DFT results

We ran r2SCAN on In₂AlPAs₂ (P3m1, no. 156) and found that its theoretical band gap is 1.02 eV.
When Mg₂ScSbO₂ (I4/mmm, no. 139) (pressurized to 4 GPa) is calculated with PBE, the volume per atom is 14.7 Å^3/atom.
We ran WC on LiPdSn2 (Fm-3m) and found that its volume per atom is 19.0 Å^3/atom.
We ran GFN1-xTB (tight binding) on LiPd₇ (Fm3̄m, no. 225) and found that its polycrystalline longitudinal elastic wave velocity v_l is 3.870 km s⁻¹, its polycrystalline transverse sound velocity is 1.363 km s⁻¹ and its θ_D^el is 185.7 K.
When HfZrRe₂Si₂ (Amm2, no. 38) is calculated with PET-OMAD-S (machine-learned potential) (remark: without LO-TO splitting), the highest-frequency Γ mode without LO–TO splitting is 464 cm-1.
We ran PET-OMat-S (machine-learned potential) on HfTiSi₄ (F222, no. 22) (pressurized to 2.5 GPa) and found that its volume per atom is 15.0 Å^3/atom.
When Pt₂GeSi (Pmn2₁, no. 31) is calculated with MACE-MPA-0 (machine-learned potential), the lowest ω_opt(Γ) (< 0 if imaginary) is 25.15 cm-1.
When Hg₃SSeTe (Imm2, no. 44) is calculated with PBE, the heat of formation is -0.14 eV per atom.
When CuZnAlBi2 (Pmmm) is calculated with PBE+D3(BJ) (remark: without LO-TO splitting), the highest-frequency Γ mode without LO–TO splitting is 241 cm-1.
We ran PBE+D3(BJ) on Ga4Se3S (P3m1) (+2% biaxial strain in the (0001) plane) and found that its unit-cell parameter a is 3.813 angstrom, its unit-cell parameter c is 15.52 angstrom, its ρ_calc is 4.656 g/cm3, its average nearest-neighbor distance is 2.458 angstrom, its shortest bond length from S to its first coordination sphere is 2.416 angstrom and its maximum first-shell S–neighbour separation r_max is 2.416 angstrom.
When In4Se3S (P3m1) (-1% biaxial strain in the (0001) plane) is calculated with HSE06, the theoretical direct band gap is 1.371 eV.
We ran HSE06@PBE on BAl₅N₅P (P3m1, no. 156) ([0001] axis strained by +2.4%, remaining dimensions unchanged) and found that its theoretical band gap is 2.12 eV.
When TaSiCSn (Pmm2, no. 25) is calculated with r2SCAN, the D(E) averaged from about 0.2 eV below to about 0.2 eV above E_F is 0.507 states/eV per atom and the mean Fermi velocity ⟨v_F⟩ is 3.998 10⁵ m/s.
When BaW₆O₁₈ (P6mm, no. 183) (-1.5% (0001) biaxial strain) is calculated with PET-MAD-S 1.6 (machine-learned potential), the energy difference ΔE with respect to the unstrained lattice is 8.867 meV/atom and the average in-plane normal stress (+ tensile, − compressive) is -6.847 GPa.
We ran WC on ZrNiGe2Si2 (C2) and found that its D(E) averaged from about 0.2 eV below to about 0.2 eV above E_F is 0.508 states/eV per atom.
When TiNiGe₂ (Pmn2₁, no. 31) is calculated with PBEsol, the unit-cell parameter a is 3.876 angstrom, the cell length b is 5.760 angstrom, the unit-cell parameter c is 5.128 angstrom, the ρ_calc is 7.305 g/cm3 and the average nearest-neighbor distance is 2.444 angstrom.
We ran r2SCAN on BaPbZr₂O₆ (Pmm2, no. 25) (remark: without LO-TO splitting) and found that its highest-frequency Γ mode without LO–TO splitting is 709 cm-1.
We ran PBEsol on alpha-lithium aluminum hexahydride (uniaxially strained by +3% along [0001]) (remark: without LO-TO splitting) and found that its highest-frequency Γ mode without LO–TO splitting is 1611 cm-1. In the lab, unstrained Li3AlH6 (R-3) shows a highest zone-centre phonon of 1604 cm⁻¹ (Raman).
We ran PET-OMat-S (machine-learned potential) on Sn₂GeSeTe₂ (P3m1, no. 156) and found that its bulk modulus K is 29 GPa.
When Nd₃Tl (Pm3̄m, no. 221) is calculated with r2SCAN, the volume per atom is 30.8 Å^3/atom. As measured, Nd3Tl (Pm-3m) has a volume of 30.03 Å³/atom (diffraction).
When a sheet of SrBiTe2F is calculated with HSE06@PBE, the theoretical direct band gap is 0.928 eV.
When Al4P3As (I-42m) (+0.5% biaxial strain in the (001) plane) is calculated with PBEsol, the CBM effective mass is 0.30 m₀.
We ran MACE-MPA-0 (machine-learned potential) on PbSrHf₂O₆ (Pmm2, no. 25) and found that its bulk modulus K is 149 GPa.
When MoSeTe (P6̄m2, no. 187) is calculated with PET-MAD-S 1.6+D3(BJ) (machine-learned potential), the lowest ω_opt(Γ) (< 0 if imaginary) is 21.32 cm-1.
We ran HSEsol on SbGaN₂ (R3m, no. 160) and found that its theoretical direct band gap is 0.935 eV.
When Pb₆SSe₅ (C2/m, no. 12) is calculated with PBE (remark: doubtful), the m_h* (harmonic average over directions) is 0.133 m₀.
We ran PBE+D3(BJ) on BAlN₂ (P4̄m2, no. 115) (-1.5% (001) biaxial strain, out-of-plane dimension fixed) and found that its energy difference ΔE with respect to the unstrained lattice is 7.296 meV/atom and its average in-plane normal stress (+ tensile, − compressive) is -9.666 GPa.
We ran MACE-MPA-0 (machine-learned potential) on TaMo₇N₈ (P3m1, no. 156) and found that its lowest ω_opt(Γ) (< 0 if imaginary) is 47.69 cm-1.
We ran r2SCAN on AgInV₂O₆ (Cmcm, no. 63) and found that its theoretical k-mesh bandgap (can be wider than the actual bandgap, values under 0.1 eV given as 0) is 0.00 eV.
When Sr₂ScBiO₆ (C2/c, no. 15) is calculated with PBE, the theoretical direct band gap is 2.022 eV.
We ran PBE+D3(BJ) on PbCdO₂ (Pmma, no. 51) and found that its volume per atom is 15.7 Å^3/atom.
We ran PBE on CdZn₅SeTe₅ (P3m1, no. 156) and found that its theoretical direct band gap is 0.651 eV.